We ran DFT (r2SCAN) on orthorhombic Pd<sub>2</sub>CuBaO<sub>4</sub> [Ama2] and found that its volume is 13.1 A^3/atom.

When monoclinic Sn<sub>4</sub>AuNi<sub>2</sub> [C2/m] is calculated with DFT (r2SCAN), the volume is 19.7 A^3/atom.

We ran EAM (force field) on orthorhombic Co<sub>3</sub>TaTi<sub>2</sub> [Imma] and found that its volume is 14.1 A^3/atom.

We ran MACE-MPA-0 (machine-learned potential) on triclinic SbAs<sub>3</sub>N<sub>4</sub>O<sub>4</sub> [P1] and found that its volume is 17.4 A^3/atom.

When Ba4SrCa3Bi4 [I-42m] is calculated with DFT (r2SCAN), the volume is 40.4 A^3/atom.

When Hf3TiZr8N4 [C2/m] is calculated with DFT (PBEsol), the volume is 17.3 A^3/atom.

When orthorhombic ZrGeSeTe<sub>3</sub> [Cmc2<sub>1</sub>] is calculated with rVV10, the volume is 30.1 A^3/atom.

When tetragonal Cu<sub>4</sub>Ag<sub>5</sub> [I4/mmm] is calculated with DFT (r2SCAN), the volume is 14.7 A^3/atom.

We ran MACE-MPA-0 (machine-learned potential) on rhombohedral PtPd<sub>3</sub>Nb<sub>6</sub>Ta<sub>6</sub> [R3] and found that its volume is 17.3 A^3/atom.

We ran DFT (r2SCAN) on tetragonal CrW<sub>8</sub> [I4/mmm] and found that its volume is 15.5 A^3/atom.

We ran DFT (PBEsol) on rhombohedral ordered Ba<sub>0.25</sub>Sr<sub>0.25</sub>Ca<sub>0.5</sub>Zr<sub>0.5</sub>Ti<sub>0.5</sub>O<sub>3</sub> [R3m] and found that its volume is 13.0 A^3/atom.

We ran DFT (r2SCAN) on tetragonal MoZr<sub>2</sub>Ge<sub>2</sub> [P4/mbm] and found that its volume is 17.9 A^3/atom.

We ran DFT (r2SCAN) on monoclinic PbAl<sub>3</sub>Ca<sub>8</sub>Ba<sub>4</sub> [Cm] and found that its volume is 40.3 A^3/atom.

When monoclinic Pt<sub>3</sub>Co<sub>8</sub> [C2/m] is calculated with PET-OMat-S (machine-learned potential), the volume is 12.3 A^3/atom.

As measured, SnO (P4/nmm) has a volume of 18.13 Å³/atom (296 K, diffraction). When orthorhombic SnO (tin monoxide) [Pca2<sub>1</sub>] is calculated with rev-vdW-DF2, the volume is 19.5 A^3/atom.

When Ga3BP4 [Pmm2] is calculated with GFN1-xTB (tight binding), the volume is 19.7 A^3/atom.